Computed values

HSE run on SrLa2Te4 in I-42d finished: magnetic moment = 0.00 μB/atom
r²SCAN run on BaAu3Ga4 in P4/mmm finished: density = 9.70 g/cc, energy relative to competing phases = -4 meV atom⁻¹, crystal binding energy relative to isolated atoms = 3.44 eV/atom, DOS at EF = 0.37 per eV per atom
r2SCANh run on stoiberite (Cu5V2O10) finished: mean atomic volume = 11.6 Å^3/atom; vs experimental value: volume = 11.50 Å³/atom (diffraction)
r²SCAN run on HfZr3N2 in Amm2, (113) surface finished: specific surface energy = 2.26 J/m²
HSE run on Li2Fe3F8 in C2/m (remark: the magnetic order is undecided) finished: magnetic moment = 0.92 μB/atom
r²SCAN run on ordered ZnSnSb0.5P1.5 in P2221 finished: clamped-ion permittivity ε∞ computed with the r2SCAN functional = 12.84
r²SCAN run on Pt3Pb2Te2 in Pmmn (remark: with spin-orbit coupling) finished: energy relative to competing phases = 70 meV atom⁻¹
r2SCAN+U+rVV10 run on VMoO5 in P4/n finished: four-phonon contribution to the total scattering rate of heat-carrying phonons at 300 K (BTE, r2SCAN+U) = 7.5 %, phonon mean free path at 50% cumulative lattice thermal conductivity at 300 K (BTE, r2SCAN+U) = 27.0 nm